Formula; Symmetry; experiment; Method; r2SCAN-calculated K_Reuss at 300 K [GPa]
chalcopyrite zinc silicon arsenide; -; -; r2SCAN, Reuss's bound at 300 K; 74.8
HfNi3Ge2; C2/m, No. 12; -; r2SCAN, Reuss's bound at 300 K; 168.6
Hf3Zr2Si4; P2_1/c, No. 14; -; r2SCAN, Reuss's bound at 300 K; 144.0
ordered Cd0.75Zn0.25S; I-42m, No. 121; -; r2SCAN, Reuss's bound at 300 K; 63.0
Y4Ir3Ge; Pmm2; -; r2SCAN, Reuss's bound at 300 K; 97.6
ScTi3N4; R-3m, No. 166; -; r2SCAN, Reuss's bound at 300 K; 262.6
AuCu3-type LaPd3; -; -; r2SCAN, Reuss's bound at 300 K; 111.6
barium zincate; P3_121, No. 152; -; r2SCAN, Reuss's bound at 300 K; 89.0
alpha-zinc pyrovanadate; C2/c, No. 15; bulk modulus 58 GPa (powder, synchrotron XRD under pressure); r2SCAN, Reuss's bound at 300 K; 52.0
Gd2CI; P6_3/mmc, No. 194; -; r2SCAN, Reuss's bound at 300 K; 62.4
Fe5Co3; Im-3m, No. 229; -; r2SCAN, Reuss's bound at 300 K; 189.6
ScHf2N3; P-3m1; -; r2SCAN, Reuss's bound at 300 K; 246.3